Simulation summary

crystal & space group & system & experimental value & functional & remark & result \\
\hline
Nb$_3$VZn$_2$C$_2$ & No. 156 & - & - & MS-B86bl & - & density of states within about 0.2 eV of the Fermi level 0.438 states/eV per atom \\
MgSr$_2$Zn & No. 225 & - & - & r2SCAN & - & electron-phonon coupling constant λ 0.462; electrons' mean free path at 300 K 5.012 nm \\
Ir2AuZn3 & P4/mmm & - & - & LDA & - & density of states within about 0.2 eV of the Fermi level 0.282 states/eV per atom \\
ScNiF6 & R-3 & - & - & PBEsol & - & density of states within about 0.2 eV of the Fermi level 0.543 states/eV per atom; spin polarisation near the Fermi level 99.99 %; largest spin moment on one atom 0.804 μB \\
Ga$_7$Al & No. 225 & - & - & r2SCAN-L & - & formation energy 0.14 eV/atom \\
GaVO$_4$ & No. 13 & - & - & OFR2 & - & calculated smallest direct gap 1.565 eV \\
Nb$_5$Ni & No. 65 & under 15 GPa & Nb5Ni (Fd-3m) at ambient pressure: volume = 16.44 Å³/atom (diffraction) & r2SCAN+rVV10 & - & volume 15.5 Å³/atom \\
Ag$_2$AlIn & No. 160 & - & - & LDA & - & density of states within about 0.2 eV of the Fermi level 0.307 states/eV per atom; mean Fermi velocity 11.76 10⁵ m/s \\
Mg$_6$ZnSi & No. 200 & - & - & PBEsol & - & formation energy 0.02 eV/atom \\
Ba$_2$Bi$_2$O$_5$ & No. 14 & - & - & PBEsol & - & volume 18.4 Å³/atom \\
V4SnC2Se & P-6m2 & - & - & r2SCAN & - & volume 12.8 Å³/atom \\
ZrGe$_2$ & No. 63 & - & - & LDA & doubtful: it includes the strain energy of another functional's geometry & formation energy -0.70 eV/atom \\
CsCP & No. 160 & - & - & HISS+SOC & - & mean electron effective mass 1.20 m_e \\
AuCu$_4$In$_3$ & No. 25 & - & - & HISS+SOC & - & calculated band gap 0.00 eV \\
CdAl$_2$Se$_4$ & No. 121 & - & CdAl2Se4 (I-4): optical gap = 2.95 eV (assuming a direct transition, at room temperature, by optical transmittance and reflectance, on a single crystal) & HSE06 & - & calculated smallest direct gap 2.750 eV \\
PbCdSn$_2$Se$_4$ & No. 12 & biaxially strained by -1.5% in the (010) plane & - & HSE06 & - & longest distance from Pb to its first shell of neighbours 3.051 Å; strain normal to the (010) plane 1.279 % \\
Hg$_7$S$_4$Te$_3$ & No. 160 & - & - & r2SCAN & - & formation energy -0.18 eV/atom \\
TaNbW$_2$B$_2$ & No. 6 & - & - & r2SCAN & - & calculated band gap 0.00 eV \\
CsRbK$_2$Au$_2$Sb$_2$ & No. 6 & biaxially strained by -0.5% in the (001) plane & - & PBEsol & doubtful & mean electronic relative permittivity 7.710; long-wavelength refractive index (mean over directions) 2.777 \\
LaTaNbIr$_2$ & No. 22 & - & - & HSE06 & - & volume 21.1 Å³/atom \\
RbMg$_4$As$_3$ & No. 123 & - & - & TASK & - & mean electron effective mass 0.40 m_e \\
cassiterite (SnO$_2$) & - & strained +4.5% in shear between [001] and [110] & unstrained SnO2 (tetragonal, P42/mnm): band gap = 3.6 eV & HSEsol & - & calculated band gap 2.65 eV \\
Mg$_2$HfZn$_6$ & No. 191 & - & - & HISS & - & volume 16.9 Å³/atom \\
Nb2MoAl9 & Fmmm & - & - & r2SCAN & - & formation energy -0.43 eV/atom \\
Ta$_2$WMoSe$_8$ & No. 156 & - & - & r2SCAN+rVV10 & - & lowest optical phonon at the zone centre (negative if imaginary) 13.49 cm⁻¹ \\
Be2Pb3S3Se2 & R-3m & - & - & PBEsol & - & formation energy -0.39 eV/atom \\
Cu$_3$Al$_5$ & No. 10 & - & - & PBEsol & - & electron-phonon coupling constant λ 0.345; electrons' mean free path at 300 K 14.28 nm \\
SrYZn$_2$Ga$_2$ & No. 164 & - & - & LDA & - & density of states within about 0.2 eV of the Fermi level 0.385 states/eV per atom \\
Ag$_2$ZnSiS$_2$Se$_2$ & No. 42 & lattice fixed to that of Ag$_2$CdSiS$_2$Se$_2$ & - & HSE06 & - & lowest optical phonon at the zone centre (negative if imaginary) 47.52 cm⁻¹ \\
double perovskite Ba$_2$HoSbO$_6$ & - & - & - & PBEsol & not the ground state & lowest optical phonon at the zone centre (negative if imaginary) -70.17 cm⁻¹ \\
Ca$_2$Al$_2$Se$_5$ & No. 46 & - & - & MACE-MPA-0 (machine-learned potential) & - & formation energy -1.30 eV/atom \\
Li$_2$CoSnS$_4$ & No. 121 & - & - & r2SCAN+rVV10 & - & hole mass (harmonic mean over directions) 1.728 m_e; largest spin moment on one atom 2.420 μB \\